{"compound": "BaTe2O7", "space_group": "Imma", "method": "r²SCAN", "density [g/cm³]": 5.76, "energy above competing phases [meV/atom]": 61, "cohesive energy [eV/atom]": 4.13}
{"compound": "Na2Cu7S6", "space_group": "P3m1, #156", "method": "r²SCAN", "volume [Å³ per atom]": 16.9}
{"compound": "CoNbTe2", "space_group": "P21/c", "method": "PBEsol+DMFT at 600 K with a fixed double counting, paramagnetic", "paramagnet's gap by DMFT [eV]": 0.0, "mass enhancement by DMFT": 1.4, "electronic heat capacity coefficient γ by DMFT, per formula unit [mJ/(mol K²)]": 12.2, "largest instantaneous local moment along one axis by DMFT [μB]": 1.75, "paramagnet's largest lasting local moment along one axis by DMFT [μB]": 0.4}
{"compound": "ThPdPb", "space_group": "P63mc, #186", "method": "r²SCAN", "density [g/cm³]": 11.90, "energy above competing phases [meV/atom]": -40, "cohesive energy [eV/atom]": 5.02, "states at Fermi level [per eV per atom]": 0.09}
{"compound": "RbLi4F5", "space_group": "Cmmm, #65", "method": "r2SCAN0", "formation energy [eV per atom]": -3.14}
{"compound": "Sr8YNi", "space_group": "P-3m1", "method": "r²SCAN", "density [g/cm³]": 2.89, "cohesive energy [eV/atom]": 2.37, "states at Fermi level [per eV per atom]": 0.66}
{"compound": "ScIr3", "space_group": "P4/mmm", "method": "r²SCAN", "density [g/cm³]": 17.12, "energy above competing phases [meV/atom]": 23, "cohesive energy [eV/atom]": 6.98, "states at Fermi level [per eV per atom]": 0.73}
{"compound": "Na2Mn3F12", "space_group": "P2, #3", "method": "r2SCAN+U", "formation energy [eV per atom]": -2.77}
{"compound": "Na2CdAl2Te5", "space_group": "C2, #5", "method": "HSEsol", "theoretical least direct gap [eV]": 2.57, "density [g/cm³]": 4.19, "energy above competing phases [meV/atom]": 59}
{"compound": "wurtzite aluminum antimonide", "space_group": "P63mc, #186", "method": "PBE", "volume [Å³ per atom]": 30.1, "experiment": "AlSb (F-43m): volume = 28.86 Å³/atom (diffraction)"}
{"compound": "Co2CrAl", "space_group": "Fm-3m", "method": "PBE", "density [g/cm³]": 7.03, "energy above competing phases [meV/atom]": 60, "cohesive energy [eV/atom]": 4.64, "states at Fermi level [per eV per atom]": 0.99}
{"compound": "NaMnCr3S6", "space_group": "C2, #5", "method": "r²SCAN", "formation energy [eV per atom]": -1.12}
{"compound": "rock-salt lanthanum nitride", "method": "derived from VASP (BEEF-vdW) and from the RPA on formation and cohesion (on PBEsol's orbitals)", "excess of the RPA's formation energy over the functional's [eV per atom]": -0.06}
{"compound": "ferric oxide (Fe2O3)", "space_group": "C2, #5", "method": "r2SCAN+U", "volume [Å³ per atom]": 10.9, "experiment": "Fe2O3 (R-3c): volume = 10.06 Å³/atom (diffraction)"}
{"compound": "HfSnS3", "space_group": "Pnma", "method": "r2SCAN+rVV10", "energy given off on taking up O2 [eV per molecule]": 7.21, "mass that the first step takes up as O2 [%]": 4.1}
{"compound": "RbAuS", "space_group": "Pnma, #62", "method": "r2SCAN+rVV10", "shear modulus [GPa]": 5, "Young's modulus [GPa]": 13}